r2SCAN meta-GGA run on scrutinyite-type SnO2, under biaxial strain of -3% in the (100) plane finished: hole mass (harmonic mean over directions) = 1.484 m_e, median energy of the optical transitions = 9.973 eV, energy relative to the unstrained cell = 17.66 meV/atom, mean in-plane stress, positive in tension = -7.777 GPa
rev-vdW-DF2 run on Sb2Se2Te (space group R3m), shear strain of +1.2% between the [11-20] and [0001] directions finished: energy relative to the unstrained cell = 0.338 meV/atom, shear stress = 0.314 GPa
vdW-DF2 run on SrFe2Se6 (space group P-31m) (remark: doubtful: the cell's symmetry or starting geometry may have kept it from a lower structure) finished: density of states within about 0.2 eV of the Fermi level = 0.794 states/eV per atom, spin polarisation near the Fermi level = -17.17 %, largest spin moment on one atom = 1.740 μB
HSE06 hybrid DFT run on SrTaNO2 (space group Ima2), under biaxial strain of -1.5% in the (001) plane finished: calculated band gap = 1.83 eV; vs measured: unstrained SrTaNO2 (tetragonal perovskite, I4/mcm): band gap 2.1 eV (powder, diffuse reflectance)
PET-OMat-S (machine-learned potential) run on TaFeGa5 (space group P4/mmm), -1.5% biaxial strain in the (001) plane finished: energy relative to the unstrained cell = 4.203 meV/atom, mean in-plane stress, positive in tension = -2.906 GPa
DFT (PBEsol) run on LiZn2AlSe4 (space group I-4), lattice parameters set to LiCd2AlSe4 values finished: mean electron mass = 0.15 m_e
PET-OMat-S (machine-learned potential) run on EuNiSn3 (space group I4mm), under biaxial strain of +1.6% in the (001) plane finished: energy relative to the unstrained cell = 3.719 meV/atom, mean in-plane stress, positive in tension = 1.509 GPa
DFT (PBEsol) run on Hf3O5 (space group C2/c) finished: volume = 12.5 Å³/atom
PBEsol+DMFT run on ZrFeSi (space group P4/nmm) finished: largest lasting moment of a d shell in the paramagnet = 0.154 μB, largest instantaneous moment of a d shell = 1.672 μB, mass enhancement of the quasiparticles = 1.207
SevenNet-0 (machine-learned potential) run on FeCo4Ni2 (space group R3m), -0.5% biaxial strain in the (0001) plane finished: volume = 10.3 Å³/atom
DFT (PBEsol) run on YBO2Se (space group Cmc2_1), under uniaxial strain of +2.4% in the [010] direction, other dimensions fixed finished: energy relative to the unstrained cell = 2.101 meV/atom, uniaxial stress, positive in tension = 1.649 GPa
DFT (PBEsol) run on CoNi12Ga3 (space group P4/mmm) finished: energy of formation = -0.24 eV/atom
GFN1-xTB (tight binding) run on Pb4SSe2Te (space group Cccm) finished: transverse speed of sound in a polycrystal = 2.291 km/s, elastic Debye temperature = 255.8 K
DFT (PBEsol) run on ZrAgGe (space group P4/nmm) finished: reflectance at 589 nm = 47.51 %, refractive index at 589 nm = 3.528, extinction coefficient at 589 nm = 2.526, refractive index at 193 nm = 1.553, extinction coefficient at 193 nm = 2.383
DFT-LDA run on cubic perovskite SrFeO3 (space group Pm-3m), spins up-up-down finished: net moment = 0.24 μB/atom; vs measured: SrFeO3 (Pm-3m): saturation moment per atom 0.7 μB (in a saturating field, 4 K, pulsed-field magnetization along [111])
DFT (PBEsol) run on Mg2Ge2BiSb3 (space group C2) finished: volume = 31.8 Å³/atom